SnSi3C2Ge2 (Pm); r2SCAN meta-GGA; a-axis length: 6.281 Å; b: 3.603 Å; unit-cell edge length c: 12.00 Å
O3 Sb1 Tl1 (#148), Cl atom occupying an O lattice site, 1 out of 18; r2SCAN meta-GGA; a-axis length: 5.439 Å; unit-cell edge length c: 23.25 Å; ⟨d_NN⟩ (dopant site, 2-fold coordination): 2.787 Å; atomic volume change ΔΩ/Ω_0: 7.584 %
barium copper silicide BaCuSi (#187), Mn atom occupying a Cu lattice site, 1 out of 12; r2SCAN meta-GGA; a-axis length: 4.175 Å; unit-cell edge length c: 5.034 Å; ⟨d_NN⟩ (dopant site, 3-fold coordination): 2.500 Å; atomic volume change ΔΩ/Ω_0: 0.866 %
MoIr2 (Pnma), Pt substituting for Ir (site 2 of 2), 1 in 16; r2SCAN meta-GGA; a-axis length: 4.782 Å; b: 4.383 Å; unit-cell edge length c: 8.340 Å; ⟨d_NN⟩ (dopant site, 12-fold coordination): 2.753 Å; atomic volume change ΔΩ/Ω_0: 0.249 %
Br17 Cl1 Cs6 Ti3 Tl3 (#107); r2SCAN meta-GGA (remark: doubtful: the run may have ended in a false, metastable or unconverged electronic or spin state); a-axis length: 8.131 Å; unit-cell edge length c: 34.07 Å
YScHf2P4 (P2/m); r2SCAN meta-GGA; a-axis length: 6.532 Å; b: 3.774 Å; unit-cell edge length c: 6.596 Å
SbBrCl3 (P1), S substituting for Br (site 1 of 2), 1 in 6; r2SCAN+D3(BJ); a-axis length: 6.784 Å; b: 6.895 Å; unit-cell edge length c: 7.585 Å; d_avg (doped site to nearest atom): 2.378 Å; atomic volume change ΔΩ/Ω_0: -1.256 %
Ni2In3 (P-3m1), Nb substituting for Ni, 1 in 12; r2SCAN meta-GGA; a-axis length: 4.433 Å; unit-cell edge length c: 5.334 Å; ⟨d_NN⟩ (dopant site, 11-fold coordination): 2.821 Å; atomic volume change ΔΩ/Ω_0: 3.175 %
Fe3Ni (I4/mmm), Cu substituting for Fe (site 1 of 2), 1 in 27; DFT (PBEsol); a-axis length: 3.466 Å; unit-cell edge length c: 7.301 Å; ⟨d_NN⟩ (dopant site, 12-fold coordination): 2.488 Å; atomic volume change ΔΩ/Ω_0: 0.197 %
F2 H1 Na1 (#166); r2SCAN meta-GGA (remark: doubtful); a-axis length: 3.397 Å; vs measured: a = 3.468, c = 13.76 Å (298 K, X-ray powder diffraction with a tungsten internal standard)
AgInSe2 (R-3m), Si substituting for Ag, 1 in 7; DFT (PBEsol); a-axis length: 3.945 Å; unit-cell edge length c: 19.25 Å; ⟨d_NN⟩ (dopant site, 6-fold coordination): 2.658 Å; atomic volume change ΔΩ/Ω_0: -0.223 %
φ-AgIn2, Al atom occupying an In lattice site, Al doping level: 25%; r2SCAN meta-GGA; a-axis length: 6.722 Å; unit-cell edge length c: 5.645 Å; ⟨d_NN⟩ (dopant site, 15-fold coordination): 3.305 Å; atomic volume change ΔΩ/Ω_0: -5.637 %
ZrTa8Nb2 intermetallic, (001) film, ~7 Å thick, indexed on the ordered crystal's axes; DFT (PBEsol); a-axis length: 3.286 Å; b: 16.88 Å; mean NN distance: 2.739 Å; out-of-plane distance between the outermost atoms: 6.073 Å
Ti2Ni3CuAl2 intermetallic (#156); r2SCAN meta-GGA; a-axis length: 4.020 Å; unit-cell edge length c: 7.579 Å
CaGe2O5 (P-1), W substituting for Ge (site 2 of 3), 1 in 12; HSE06 hybrid DFT; a-axis length: 5.442 Å; b: 5.593 Å; unit-cell edge length c: 6.965 Å; ⟨d_NN⟩ (dopant site, 6-fold coordination): 2.016 Å; atomic volume change ΔΩ/Ω_0: 1.746 %
ordered Ba0.5Ca0.5Ni2Ge (#187); r2SCAN meta-GGA; a-axis length: 4.093 Å; unit-cell edge length c: 10.45 Å; theoretical density: 6.107 g/cm^3; mean NN distance: 2.529 Å; shortest interatomic distance d_min: 2.386 Å